Q: What does HSE06 give for Cd4ZnSeTe4 (I-4m2) (-2.25% biaxial strain in the (001) plane)?
A: The theoretical smallest direct gap is 1.434 eV, the energy relative to the unstrained cell is 5.053 meV/atom and the mean in-plane stress, positive in tension is -1.119 GPa.

Q: What does LDA give for Hf2SnN (R-3m) (remark: doubtful: it includes the strain energy of another functional's geometry)?
A: The formation energy is -1.22 eV per atom.

Q: What does rVV10 give for TiGeS2Se2 (P-3m1)?
A: The bulk modulus is 39 GPa.

Q: What does vdW-DF3-opt2 give for PdSe2 (P2_1/c) (P = 1 GPa) (remark: without LO-TO splitting)?
A: The highest zone-center phonon is 233 cm⁻¹.
Experiment gives PdSe2 (orthorhombic puckered pentagonal layered, Pbca) at ambient pressure a highest zone-centre phonon of 271.5 cm⁻¹ (300 K, Raman).

Q: What does r2SCAN give for BaMg2O3 (Immm) ((100) biaxial strain, ε = -0.8%)?
A: The lowest optical phonon at the zone centre (negative if imaginary) is 113.2 cm⁻¹, the mean lattice thermal conductivity at 300 K is 10.59 W/(m K) and the mean lattice thermal conductivity at 300 K with a single isotope of each element is 10.82 W/(m K).

Q: What does PBEsol give for AuCdGaTe3 (Cm)?
A: The lowest optical phonon at the zone centre (negative if imaginary) is 22.62 cm⁻¹.

Q: What does SevenNet-0 (machine-learned potential) give for ZrAuGa (C2/m)?
A: The lowest optical phonon at the zone centre (negative if imaginary) is 52.68 cm⁻¹.

Q: What does mBEEF give for ordered Sc0.5In0.25Al0.25N (Cm) (remark: doubtful: it includes the strain energy of another functional's geometry)?
A: The formation energy is -1.24 eV per atom.